Sr2CuO2Br2 (I4/mmm) by B3LYP (remark: it relaxed far from the starting structure) → mean atomic volume 28 Å³ per atom; vs measured: volume = 19.50 Å³/atom (diffraction)
3R-ZrCl2 by optB88-vdW → calculated smallest valence-to-conduction band separation at the same k-point 1.45 eV
Ni2Si (Pnma) by r²SCAN → length of lattice vector a 4.938 Å, b-axis length 3.697 Å, lattice parameter c 6.997 Å; vs measured: a = 4.992, b = 3.741, c = 7.061 Å (on the paper's own axes)
kyawthuite (BiSbO4) (C2/c) by r2SCAN+rVV10 → formation energy per atom -1.6 eV per atom
spinel Sn3N4 (Fd-3m), at the r²SCAN equilibrium geometry by AFQMC (remark: in a supercell of 14 atoms, carried to the infinite crystal by the RPA) → mean atomic volume 13 Å³ per atom
infinite-layer LaNiO2 by MS2 → Ni spin magnetic moment m_s 1.05 μB
La3CuGeSe7 (P6_3), at the r2SCAN+rVV10 geometry by r2SCAN0 → calculated E_g 3.0 eV; vs measured: band gap = 2.0 eV (hexagonal, approximate value)
CrBr3 (R-3) by optB86b-vdW → calculated smallest valence-to-conduction band separation at the same k-point 1.42 eV; vs measured: optical gap = 1.48 eV (1.6 K, photoluminescence)
rocksalt LiCl (Fm-3m) by revPBE+D3 (remark: of the electrons alone, at long wavelengths) → index of refraction (n) 1.74, double refraction 0.000; vs measured: refractive index = 1.662 (NaCl type, at 589 nm, 291 K)
calcite CaCO3 by LAK → mean atomic volume 12 Å³ per atom; vs measured: volume = 12.25 Å³/atom (diffraction)
Cs3Sb2I9 (P-3m1) by r2SCAN+rVV10, corrected for spin-orbit coupling → formation energy per atom -1.0 eV per atom
Fe3Al2Si4 (Cmcm) by PBE0 → calculated E_g 0.0 eV
LuAu2 (I4/mmm) by GGA-PBE → formation energy per atom -0.9 eV per atom
B2 TiNi (Pm-3m) by r2SCAN0 → stiffness matrix element C33 245 GPa, stiffness matrix element C44 130 GPa, stiffness matrix element C66 130 GPa; vs measured: C44 = 40 GPa (B2)
RbAuCl4 (C2/c) by r2SCAN+rVV10 → formation energy per atom -1.2 eV per atom; vs measured: formation enthalpy = -614 kJ/mol, or -1.06 eV/atom (isoperibol solution calorimetry)
Co3Al2Si3O12 (Ia-3d) by LAK → stiffness matrix element C33 318 GPa, stiffness matrix element C44 92.2 GPa, stiffness matrix element C66 92.2 GPa